Calculations on Cs2PtIr2Te6 (space group P-31m) with hybrid DFT (HSE06) yield a computed smallest direct band-gap energy E_g,dir of 1.23 eV. Calculations on monoclinic In2SbSe2 (space group C2/m) with r2SCAN+rVV10 yield an average volume per atom of 28.3 A^3/atom. With DFT (r2SCAN), we obtain for cubic LiCa4Al6Ge6 (space group Im-3m) a heat of formation of -0.30 eV per atom. With hybrid DFT (HSE06), we obtain for monoclinic Tl2Ag2Mo9Se11 (space group C2/c) a heat of formation of -0.57 eV per atom. With r2SCAN+rVV10, we obtain for monoclinic CuSbS2 (copper antimony disulphide) (space group C2/c) an average volume per atom of 20.8 A^3/atom. As measured, CuSbS2 (Pnma) has a volume of 20.69 Å³/atom (diffraction). Calculations on As2Se2O7 (space group Imm2) with HSE06+D3 yield a magnetization M of 0.00 μB per atom. Calculations on a cubic CsTlBr3(111) slab (space group Fm-3m) with r2SCAN+rVV10 yield a surface energy of 0.17 J m-2. With DFT (r2SCAN), we obtain for LiZrCoSi (space group F-43m) a ρ_calc of 5.87 g cm⁻³ and a crystal binding energy relative to isolated atoms of 4.71 eV per atom. With r2SCAN+rVV10, we obtain for the (20-3) surface of monoclinic BiS2 (bismuth disulfide) (space group C2/m) (remark: may be polar) a surface energy of 0.56 J m-2. With r2SCAN's bands fitted to HSE06's (with spin-orbit coupling), we obtain for orthorhombic Mg2HgS3 (space group Fdd2) an E_g used (HSE06+SOC) of 2.74 eV. Calculations on cubic Sc2InS4 (space group Fd-3m) with r2SCAN, for the best-conducting or the mean polarisation (remark: above a zero of ε1 at 0.80 eV that is too damped to count) yield a first plasmon energy E_p (best-conducting or mean polarisation) of 18.11 eV. Calculations on LaLuV2O6 (space group P21) with r2SCAN+U yield an average volume per atom of 11.6 A^3/atom.